DFT results

HSE06 hybrid DFT gives rhombohedral Si3Ge5 in #160 (biaxially strained by -1.5% in the (0001) plane) a lattice constant a of 3.888 Å, a lattice constant c of 38.86 Å, a density of 4.382 g/cm³, a mean distance to the nearest neighbour of 2.385 Å, a shortest distance from Ge to its first shell of neighbours of 2.386 Å and a longest distance from Ge to its first shell of neighbours of 2.454 Å.
GGA-PBEsol gives Sr2Cu2HfSe5 in C2/m a volume of 22.5 Å³ per atom.
r2SCAN+rVV10 predicts that trigonal MnLaSbO6 in #149 (biaxially strained by -1% in the (0001) plane) has a magnetic moment of 0.33 μB per atom.
r2SCAN+D3(BJ) predicts that rhombohedral zirconium diselenide (ZrSe2) in #166 has an elastic constant C33 of 34.70 GPa, an elastic constant C44 of 3.95 GPa and a Poisson's ratio (Hill average) of 0.282.
r2SCAN meta-GGA gives rhombohedral Pb4CdS4Se in #160 (uniaxial [11-20] strain of +1.5%) (remark: doubtful) an electron effective mass of 0.19 electron masses.
r2SCAN meta-GGA predicts that orthorhombic AlCuIr in #74 has a formation energy of -0.29 eV per atom.
SevenNet-l3i5 (machine-learned potential) gives tetragonal VCu2NaS4 in #111 (uniaxial [110] strain of -1.2%) a volume of 24.5 Å³ per atom.
r2SCAN meta-GGA predicts that L11 CuPt (ε = -1.5% along [11-20], all other strain components zero) has a density of states within about 0.2 eV of the Fermi level of 0.381 states/eV per atom, a mean Fermi velocity of 8.224 10⁵ m/s, an energy relative to the unstrained cell of 3.967 meV/atom and a uniaxial stress, positive in tension of -6.043 GPa.
r2SCAN meta-GGA predicts that Cu4In4Se7S in Imm2 (-3.6% uniaxial strain along [010]) has an energy relative to the unstrained cell of 7.410 meV/atom and a uniaxial stress, positive in tension of -2.652 GPa.
HSE06 hybrid DFT gives tetragonal NbSiSe in #129 a computed band gap of 0.00 eV.
r2SCAN+D3(BJ)-ATM gives triclinic C4H10N4Se2 in #2 (under 4 GPa pressure) a volume of 8.8 Å³ per atom.
DD-r2SCANH gives monoclinic Hg5ZnBe2S8 in #5 a computed band gap of 1.71 eV.
GGA-PBEsol predicts that Mn3Al4 in I4/mmm has a magnetic moment of 0.07 μB per atom.
GGA-PBEsol gives tetragonal Ga4InHgTe8 in #111 a volume of 31.4 Å³ per atom.
HSE06 hybrid DFT predicts that cubic PdRb2H6 in #225 has a bulk modulus of 14 GPa.
vdW-DF-cx predicts that rhombohedral V5C3P2 in #166 has a density of states within about 0.2 eV of the Fermi level of 0.616 states/eV per atom.
GGA-PBEsol predicts that L12 SnPt3 has a volume of 16.1 Å³ per atom. In the lab, it shows a volume of 16.00 Å³/atom (diffraction).
DFT-LDA gives hexagonal InPt2 in #194 (under biaxial strain of +2% in the (0001) plane, other dimensions fixed) a density of states within about 0.2 eV of the Fermi level of 0.369 states/eV per atom.
r2SCAN meta-GGA predicts that cubic gallium(II) selenide (GaSe) in #225 has a density of states within about 0.2 eV of the Fermi level of 0.410 states/eV per atom, a mean Fermi velocity of 9.725 10⁵ m/s and an energy relative to the I4/mmm structure of 39.41 meV/atom.
GGA-PBEsol gives tetragonal barium chromate (BaCrO4) in #88 (uniaxial [100] strain of -1.5%) an electron effective mass of 2.94 electron masses.
GGA-PBEsol predicts that rhombohedral Hg4MgSSe4 in #160 has a formation energy of -0.38 eV per atom.
rVV10 predicts that orthorhombic carbon ditelluride (CTe2) in #72 (under 6 GPa pressure) has a density of states within about 0.4 eV of the Fermi level of 0.438 states/eV per atom.
optB88-vdW gives monoclinic SnAg4 in #12 (biaxially strained by +3.6% in the (100) plane) a computed band gap of 0.00 eV.
PET-OMat-S (machine-learned potential) predicts that a sheet of SnGeS2Se2 (remark: without LO-TO splitting) has a highest zone-center phonon of 336 cm⁻¹.